Calculated properties

crystal  symmetry  system  theory  mean atomic volume [Å^3/atom]  lab value
Ge1 O6 Si2  C222, No. 21  +0.8% uniaxial strain along [100]  rigid-ion Morse (force field)  14.9  -
titania(B)  -  -3% biaxial strain in the (001) plane  SevenNet-l3i5 (machine-learned potential)  11.9  unstrained TiO2 (P42/mnm): volume 10.41 Å³/atom (diffraction)
ordered Mg0.5Hg0.5In2S4  F-43m, No. 216  +4.5% biaxial strain in the (110) plane  MACE-MPA-0 (machine-learned potential)  24.7  -
In3 O6 Sc1  R-3, No. 148  R-3 order with 50% unlike pairs  PBEsol  12.4  -
tantalum monophosphide (TaP)  P-6m2, No. 187  -  r2SCAN  15.8  -
Ca1 Na2 O4 Sn1  C2/m, No. 12  -1.6% biaxial strain in the (010) plane  PET-OMAD-S (machine-learned potential)  12.4  -
B2 Hg1 O6 Ti1  R-3, No. 148  +0.75% biaxial strain in the (0001) plane  PBEsol  10.4  -
Ti2Mn2GaC3  P63/mmc  -  PBE  10.7  -
Cu2 Fe1 Se4 Ti1  I-42m, No. 121  -  PBEsol  21.0  -
Au3 Se2 Ta1 Te2  Cmm2, No. 35  -  PET-OMat-S (machine-learned potential)  30.9  -
Ag1 Nb1 O7 Se2  Cmcm, No. 63  -  MACE-MPA-0+D3(BJ) (machine-learned potential)  14.3  volume 14.10 Å³/atom (293 K, diffraction)
Ir1 Ni2 Si6  Immm, No. 71  -  PBE  14.1  -